Q: What does HSE06@PBE give for the trigonal BaNa2S2 (11-20) surface in P-3m1 (6.8 Å slab)?
A: The calculated Eg (direct) is 3.034 eV.

Q: What does PBEsol give for a neutral S vacancy in Co3Sn2S2 in R-3m (28-atom cell, from the pure elements)?
A: The defect formation enthalpy ΔHf is 2.64 eV.

Task: estimate the WC result for the (10-10) surface of FeCo2Si6 in P-3m1 (13.0 Å film) (remark: doubtful).
Answer: calculated electronic band gap 0.00 eV

Task: estimate the r²SCAN+rVV10 result for a sheet of Bi3SbTe6 in Pm (1 layer).
Answer: IP 5.44 eV

Task: estimate the r2SCAN result for orthorhombic HfZr2AlC4 in Pmmm.
Answer: a-axis length 3.274 Å, lattice parameter b 4.612 Å and length of lattice vector c 6.508 Å

Task: estimate the LDA result for P substituting for S in GeSiS4 in I-4 (1 in 20) (remark: doubtful: it includes the strain energy of another functional's geometry).
Answer: ΔE_sub 2.09 eV

Task: estimate the vdW-DF result for the tetragonal WNi4 (110) surface in I4/m (12.0 Å slab).
Answer: near-Fermi-level density of states (DOS, window half-width ≈ 0.2 eV) 0.958 states/eV per atom

Q: What does HSE06 give for a 2D form of α-GeSe in Pnma (number of layers: 2)?
A: The calculated electronic band gap is 1.49 eV.
Measurements on GeSe (Pnma) find a band gap of 1.26 eV (nanostructure, 4 layers, diffuse reflectance).